Simulation summary

Crystal & Space group & Case & Theory & Remark & Result & lab value \\
\hline
CaNi2Ag & I41/amd & - & PBE & - & lattice constant a 4.100 Å; lattice constant c 34.48 Å & - \\
Hf3Ti2N5 & C2/m & +1.5% biaxial strain in the (100) plane, other dimensions held & PBE & - & mean distance to the nearest neighbour 2.200 Å; shortest distance from Hf to its first shell of neighbours 2.229 Å; longest distance from Hf to its first shell of neighbours 2.289 Å & - \\
EuSrAsI & R3m & under +2.25% shear between [1$\bar{1}$00] and [0001] & WC & - & net moment 1.7 μB per atom & - \\
TiS & P63/mmc & +1.5% uniaxial strain along [11-20] & SevenNet-0 (machine-learned potential) & without LO-TO splitting & top optical phonon 386 cm⁻¹ & - \\
W$_{3}$TaS$_{6}$Se$_{2}$ & Imm2 & - & GFN1-xTB (tight binding) & - & density of states within about 0.4 eV of the Fermi level 0.323 states/eV per atom & - \\
body-centered tetragonal indium & - & - & PBEsol & - & density 7.385 g/cm³; mean distance to the nearest neighbour 3.231 Å; lattice constant a 3.840 Å; lattice constant c 3.501 Å; mean distance from the In site to its 10 nearest neighbours 3.285 Å & density 7.31 g/cm³ (A6, 298 K), a = 4.598 Å (tetragonal, 298 K, face-centred cell) \\
MgZn$_{3}$S$_{3}$Se & R3m & uniaxial [1$\bar{1}$00] strain of +1.5%, laterally clamped & PET-OMAD-S (machine-learned potential) & - & energy relative to the unstrained cell 1.549 meV/atom; uniaxial stress, positive in tension 1.597 GPa & - \\
Mg3ZnO4 & Cmmm & - & GW (G0W0 from PBE) & - & calculated smallest direct gap 5.697 eV & - \\
CdGePAs & R3m & - & PBEsol & - & volume 24 Å³ per atom & - \\
magnesium metagermanate & P4mm & - & revPBE+D3(BJ) & - & volume 11 Å³ per atom & MgGeO3 (C2/c): volume 10.88 Å³/atom (293 K, diffraction) \\
ordered Nb$_{0.5}$Ta$_{0.5}$N & Imm2 & - & PET-MAD-S 1.6 (machine-learned potential) & - & energy relative to the P-6m2 order with 25% unlike pairs -3.179 meV/atom & - \\
GaB$_{12}$C$_{2}$ & R$\bar{3}$m & - & optB86b-vdW & doubtful: the average over energy may be far from the value at the Fermi level itself, and can even change the other way & density of states within about 0.4 eV of the Fermi level 0.126 states/eV per atom & - \\